Computed values

Calculations on a nanosheet of 16H polytype of CdI₂ (P6₃mc, #186) (2 layers thick) with rev-vdW-DF2 yield an electron affinity χ of 4.15 eV.
With DFT (r2SCAN), we obtain for a substitutional copper impurity at the calcium site in pyrochlore Ca₂Nb₂O₇ (substitution level 1/8) a theoretical largest energy gap near the Fermi level of 1.056 eV and a theoretical ε(lowest unoccupied) − ε(highest occupied) of 0.755 eV. Experimentally, undoped Ca2Nb2O7 (phase not stated) has a band gap of 4.3 eV (powder).
With r²SCAN+SOC, we obtain for SrCd2Ge2 (I4/mmm) a mean atomic volume of 23.9 A^3/atom. Measurements on it find a volume of 24.18 Å³/atom (diffraction).
Calculations on a (010) surface slab of BaSr₂Ga₂Si₂ (≈12-Å-thick layer with the outermost Ba substituted by La, indices in the ordered crystal's lattice basis) with hybrid DFT (HSE06) yield a workfunction of 3.56 eV.
Calculations on the HgZnS₂ (010) surface (Pmc2₁, #26) (6.9 Å thick layer) with HSEsol yield a theoretical bandgap energy of 2.25 eV.
With DFT-PBEsol, we obtain for the LaInO₃ (010) surface (P2₁/m, #11) (8.2 Å thick layer) a theoretical E_g (direct) of 2.509 eV.
Calculations on the (010) surface of Hg3SeTe2 (Imm2) (20.3 Å film) with hybrid DFT (HSE06) yield a theoretical bandgap energy of 0.46 eV.
With DFT (r2SCAN), we obtain for a neutral vacancy on the potassium sublattice (next to 4 Bi, 3 K, 3 Na and 1 Rb) in RbK₃Na₂Bi₂ (P3m1, #156) (32-atom supercell) an average outward breathing displacement of the defect's nearest neighbours of -0.147 Å and a displacement d_max of the most displaced host atom of 0.511 Å.
Calculations on neutral interstitial niobium in BaNb₅O₈ (P4/m, #83) (28-atom supercell) with DFT-PBEsol yield a density of states N(E) averaged over approximately E_F ± 0.4 eV of 0.310 states/eV per atom.
Calculations on Ti₂Ir₃Rh₃ (P-6m2, #187) with DFT-PBEsol yield a density of states N(E) averaged over approximately E_F ± 0.4 eV of 0.836 states/eV per atom.
With hybrid DFT (HSE06), we obtain for a substitutional vanadium impurity at the zirconium site (12-fold site) in Zr₅Te₄ (I4/m, #87) (substitution level 1/15) a density of states N(E) averaged over approximately E_F ± 0.4 eV of 0.475 states/eV per atom.
With LDA (VWN), we obtain for CoPd2Pt2Ni4 (Imm2) a density of states N(E) averaged over approximately E_F ± 0.4 eV of 1.478 states/eV per atom, a degree of spin polarisation around E_F of -53.25 % and a largest local spin magnetic moment μ_spin of 1.923 Bohr magnetons.
Calculations on the Fe₂Co₃Pd₃ (11-20) surface (P3m1, #156) (5.3 Å thick layer) with DFT-PBEsol yield a theoretical bandgap energy of 0.00 eV.
With DFT-PBEsol, we obtain for the FrAlGe (101) surface (P4/nmm, #129) (7.9 Å thick layer) a surface energy of 0.43 J m-2.
Calculations on a substitutional gallium impurity at the aluminum site in InAlTe₃ (R3m, #160) (substitution level 1/7) with HSEsol yield a density of states N(E) averaged over approximately E_F ± 0.4 eV of 0.032 states/eV per atom.
With TASK, we obtain for a neutral vacancy on the indium sublattice (site 3 of 3) in InAlN₂ (Cm, #8) (32-atom supercell) a net μ_spin per cell of 3 Bohr magnetons and a largest local spin magnetic moment μ_spin of 0.626 Bohr magnetons.